Calculated properties

1. FeCoPtPd (space group Pmmm): EAM (force field) bulk elastic modulus 209 GPa
2. Sn3GeS2Se6 (space group P-3m1), -0.8% biaxial strain in the (0001) plane: LDA strain energy 1.120 meV atom⁻¹, mean biaxial stress (tension positive) -1.040 GPa
3. ordered CdGeS₀.₅Se₀.₅Te (space group Pmm2): PET-OMat-S (machine-learned potential) (remark: without LO-TO splitting) highest optical phonon frequency at Γ 258 cm^-1
4. SnSe₂, 2D slab, biaxial strain ε∥ = -1.5%: GGA-PBEsol mean distance to the closest neighbouring atom 2.691 Å, height difference Δz between the highest and lowest atoms 3.211 Å, shortest Sn–neighbor distance in the first coordination shell 2.691 Å, longest Sn bond length in the first coordination shell 2.691 Å
5. Na₂NiF₆ (space group Fm3̄m): GGA-PBE bulk elastic modulus 29 GPa
6. NiFe (space group Pm3̄m), 2.5 GPa: PET-OMat-S (machine-learned potential) volume per atom 11.2 Å^3/atom [measured: NiFe (P4/mmm) at ambient pressure: volume 11.49 Å³/atom (diffraction)]
7. NbMoRh₆ (space group P6̄m2): r2SCAN+rVV10 (remark: doubtful: it includes the strain energy of another functional's geometry) E_form -0.42 eV/atom
8. Ni₃CdGe₄S₈ (space group Pm): GGA-PBE calculated density 3.876 g/cc, mean distance to the closest neighbouring atom 2.270 Å, a 9.125 Å, unit-cell parameter b 3.639 Å, unit-cell edge length c 10.79 Å, β (conventional cell) 92.35 degrees
9. C (space group Fd3̄m), +3% (110) biaxial strain, out-of-plane dimension fixed: AIREBO (force field) (remark: without LO-TO splitting) highest optical phonon frequency at Γ 1559 cm^-1 [measured: unstrained C (diamond, Fd-3m): highest zone-centre phonon 1332 cm⁻¹ (single crystal, T2g, Raman)]
10. YbZnS₂ (space group R3̄m): MACE-MPA-0 (machine-learned potential) E_form -1.30 eV/atom
11. Hf₃Zr₃CN₅ (space group Cm): PET-MAD-S 1.6 (machine-learned potential) G_VRH 162.1 GPa, modulus of elasticity (Hill average) 396.5 GPa, Poisson's ratio (Hill) 0.224, longitudinal acoustic velocity (polycrystalline average) 6.638 km s⁻¹, transverse sound velocity vt of the polycrystalline aggregate 3.961 km s⁻¹, Debye temperature from elastic wave velocities 571.1 K
12. Bi₂GaSbTe₆, 2D slab, with the lattice vectors of Bi₂InSbTe₆: HSE03 VBM depth below vacuum 5.34 eV
13. CrMoO6 (space group Pmm2): GGA-PBEsol theoretical electronic band gap 0.00 eV
14. hexagonal H₄NF, sheared by +2.25% between the [11̄00] and [0001] axes: vdW-DF-cx strain energy 0.077 meV atom⁻¹, shearing stress 0.105 GPa
15. BaPbSr2Hf4O12 (space group I4/mmm), +1% biaxial strain in the (001) plane: PBE0@PBE theoretical lowest direct bandgap 5.995 eV
16. ordered CuIn₀.₅Al₀.₅Se₂ (space group P3̄m1), +0.75% strain applied along the [112̄0] axis: LDA strain energy 0.201 meV atom⁻¹, uniaxial stress (tension positive) 0.433 GPa
17. ordered SnS₁.₂₅Se₀.₇₅ (space group Cm), +1.6% [100] uniaxial strain, lateral dimensions fixed: GGA-PBEsol strain energy 1.374 meV atom⁻¹, uniaxial stress (tension positive) 1.177 GPa
18. ordered Ge₀.₂₅Si₀.₇₅C (space group Cm): GGA-PBEsol volume per atom 10.7 Å^3/atom
19. α-V₂O₅ (space group Pmmn), +1% biaxial strain parallel to (100): GGA-PBEsol theoretical lowest direct bandgap 2.097 eV [measured: unstrained V2O5 (Pmmn): smallest direct gap 2.3 eV (powder, diffuse reflectance)]
20. Zr₇P₄O₈ (space group P1̄), +0.5% strain applied along the [010] axis: r²SCAN strain energy 0.112 meV atom⁻¹, uniaxial stress (tension positive) 0.509 GPa
21. Ba2TiTaO6 (space group P4/mmm): GGA-PBEsol E_form -3.15 eV/atom
22. Cu₆ZnBi (space group Pmm2), +1% biaxial strain parallel to (010): r²SCAN a 4.250 Å, unit-cell parameter b 5.651 Å, unit-cell edge length c 4.650 Å, calculated density 9.749 g/cc, mean distance to the closest neighbouring atom 2.543 Å, shortest Cu–neighbor distance in the first coordination shell 2.435 Å
23. FeCoMn₄O₈ (space group F4̄3m): PBE+U net spin moment 0.64 μB per atom
24. HfZrO4 (space group Pc), +1.6% biaxial strain in the (001) plane: r²SCAN longest Zr bond length in the first coordination shell 2.279 Å, perpendicular strain ε⊥ along the (001) normal -1.057 %
25. PbSiAs2, sheet: GGA-PBEsol mean 2D Young's modulus 65.47 N/m
26. TiW₇ (space group Cmmm): r2SCAN+SOC density of states within about 0.2 eV of the Fermi energy 0.524 states/eV per atom
27. Ti₃NiSi₄ (space group Pm), +1.5% biaxial strain parallel to (001): GGA-PBEsol a 5.013 Å, unit-cell parameter b 3.929 Å, unit-cell edge length c 5.779 Å, calculated density 4.736 g/cc, mean distance to the closest neighbouring atom 2.444 Å, shortest Ni–neighbor distance in the first coordination shell 2.291 Å
28. ordered SnIn₀.₅Al₁.₅O₄ (space group Cm): SevenNet-0 (machine-learned potential) volume per atom 13.9 Å^3/atom
29. ordered Sn₀.₅Ge₀.₅Se₀.₇₅Te₀.₂₅ (space group Pm): rev-vdW-DF2 softest optical mode frequency at q = 0 (negative if unstable) 26.81 cm^-1
30. Ni₈PI (space group P4̄): GGA-PBE calculated density 8.246 g/cc, mean distance to the closest neighbouring atom 2.223 Å, a 4.819 Å, unit-cell edge length c 5.439 Å, average distance from the Ni site to the atoms in its nearest-neighbour shell 2.196 Å
31. Co₃Pt₂Ni₃ (space group Pm), +4.5% [010] uniaxial strain, lateral dimensions fixed: GGA-PBEsol mean distance to the closest neighbouring atom 2.476 Å, shortest Co–neighbor distance in the first coordination shell 2.420 Å, longest Co bond length in the first coordination shell 2.697 Å
32. C15 ZrMo₂ (space group Fd3̄m), +1.6% (001) biaxial strain, out-of-plane dimension fixed: GGA-PBEsol softest optical mode frequency at q = 0 (negative if unstable) 160.4 cm^-1